Simulation summary

orthorhombic MgCdHgSe3 (C222_1), on the lattice of MgCdHgS3 by PBEsol+D3(BJ) -> calculated VBM–CBM gap 1.1 eV
orthorhombic Au6InSb (Pmm2), +3% uniaxial strain along [100] by HSE -> calculated VBM–CBM gap 0.0 eV
trigonal W3S4Se2 (P3m1) by r2SCAN+D3(BJ) -> calculated VBM–CBM gap 1.0 eV
trigonal SnZrS3Te (P3m1) by HSE -> calculated VBM–CBM gap 0.0 eV
orthorhombic InAl5SbAs5 (Pmm2) by DFT-LDA -> calculated VBM–CBM gap 0.5 eV
trigonal Pt2PdMn3 (P3m1) by HSE12 (remark: not the ground state) -> calculated VBM–CBM gap 0.0 eV
PbZnSSe (R3m), at 2 GPa by rev-vdW-DF2 -> calculated VBM–CBM gap 0.3 eV
tetragonal Ta5VPt2 (P-4m2), spins alternating (110) planes by TM -> calculated VBM–CBM gap 0.0 eV
hexagonal gallium monotelluride (P6_3/mmc), at 8 GPa by rSCAN -> calculated VBM–CBM gap 0.0 eV [observed: GaTe (P63/mmc): smallest direct gap = 1.45 eV (film, optical transmission)]
monoclinic Mg2CdZnS4 (Cm), at 3 GPa by GLLB-SC -> calculated VBM–CBM gap 4.0 eV
tetragonal LaPtSn2Si (I4mm) by HSE -> calculated VBM–CBM gap 0.0 eV
orthorhombic manganese aluminum germanide (Pmmn), spins up-up-down-down by GGA-PBEsol -> calculated VBM–CBM gap 0.0 eV [observed: MnAlGe (P4/nmm): band gap = 0 eV (metallic, no gap)]
orthorhombic Ba4Mg4AsP3O2 (Amm2) by GGA-PBEsol -> calculated VBM–CBM gap 0.3 eV
monoclinic In8P3Sb5 (Cm), Cm order with 42% unlike pairs by HSE -> calculated VBM–CBM gap 0.3 eV
GeI3 (R-3) by HSE06+D3 -> calculated VBM–CBM gap 2.9 eV
PbSi4 (Imm2) by MGGAC -> calculated VBM–CBM gap 0.2 eV
tetragonal barium titanium trisulfide (P4mm) by SOGGA (remark: doubtful) -> calculated VBM–CBM gap 0.0 eV [observed: BaTiS3 (hexagonal, P63cm): band gap = 0.3 eV (approximate value)]
tetragonal Pb4CdTe5 (I4/mmm), +2% biaxial strain in the (001) plane, other dimensions held by HSE -> calculated VBM–CBM gap 0.7 eV
orthorhombic LiHTe (Pmc2_1), +1.5% biaxial strain in the (100) plane by HSE06@PBE -> calculated VBM–CBM gap 2.7 eV
rhombohedral K2CdSnCl6 (R3) by HSE -> calculated VBM–CBM gap 3.2 eV
hexagonal niobium(IV) carbide (P-6m2) by DFT-LDA -> calculated VBM–CBM gap 0.0 eV [observed: NbC (NaCl type, Fm-3m): band gap = 0 eV (a metal, no gap)]
monoclinic SnS2O8 (C2/m) by HSE -> calculated VBM–CBM gap 4.9 eV
hexagonal Ti6CoGa2 (P-62m) by GGA-PBEsol -> calculated VBM–CBM gap 0.0 eV
TaSe2 (Fmm2), +1% biaxial strain in the (010) plane by r2SCAN+D3(BJ) -> calculated VBM–CBM gap 0.0 eV [observed: unstrained TaSe2 (P63/mmc): band gap = 0 eV (a metal, no gap)]
monoclinic SbS2 (C2/m), started as C2 by HSE06+D3(BJ) -> calculated VBM–CBM gap 1.7 eV
MnNi2 (P21/m), +1.5% uniaxial strain along [100] by r²SCAN -> calculated VBM–CBM gap 0.0 eV
Heusler MnCo2Ge, +0.8% biaxial strain in the (001) plane by BLYP -> calculated VBM–CBM gap 0.0 eV [observed: unstrained MnCo2Ge (L21 Heusler, Fm-3m): band gap = 0 eV (metallic, no gap)]
trigonal NbReSTe3 (P3m1) by LDA (VWN) -> calculated VBM–CBM gap 0.0 eV
hexagonal CoNiPt2 (P-6m2) by AM05 -> calculated VBM–CBM gap 0.0 eV
monoclinic Au8Ag2InGa (C2/m), C2/m order by HSE -> calculated VBM–CBM gap 0.0 eV
monoclinic FrK2AgAu2Sb2 (C2/m) by HSE -> calculated VBM–CBM gap 1.4 eV
tetragonal LiCdBN2 (I-4m2) by HSE -> calculated VBM–CBM gap 2.5 eV